Simulation summary

DFT (r2SCAN) run on La2YGa2 [P4/mbm] finished: magnetization M = 0.00 Bohr magnetons per atom
DFT (PBEsol) run on CaY3Pd4 [Im-3m] finished: mass density = 7.35 g cm⁻³, DOS at EF = 0.54 per eV per atom
DFT (r2SCAN) run on ZrPdSn [F-43m] finished: volume = 21.4 Å³ per atom; vs measured: volume 21.05 Å³/atom (diffraction)
hybrid DFT (HSE06) run on CsCuMgSe2 [I-4m2] finished: magnetization M = 0.00 Bohr magnetons per atom
DFT (r2SCAN) run on Na2ZrF6 [P-31m] finished: volume = 13.8 Å³ per atom; vs measured: Na2ZrF6 (P21/c): volume 13.34 Å³/atom (diffraction)
DFT (r2SCAN) run on RbTaB2O6 [Cm] finished: static dielectric constant = 16.0
a learned potential, harmonic, on a structure that the potential relaxed and DFT didn't run on Sr2PdZnSb2 [P-6m2] finished: lowest Γ-point optical phonon frequency from a machine-learned potential (negative if imaginary) = -36 cm⁻¹, ω_max(Γ) (MLIP, no LO-TO splitting) = 190 cm⁻¹, phonon ω_min over cell-doubling q (ML potential, < 0 if imaginary) = -54 cm⁻¹, largest imaginary phonon frequency from a machine-learning potential (given as negative, 0 if none) = -54 cm⁻¹, phonon ω_max (MLIP) = 204 cm⁻¹
DFT (r2SCAN) run on RbAlSe2 [I-42d] finished: ΔEf = -1.30 eV/atom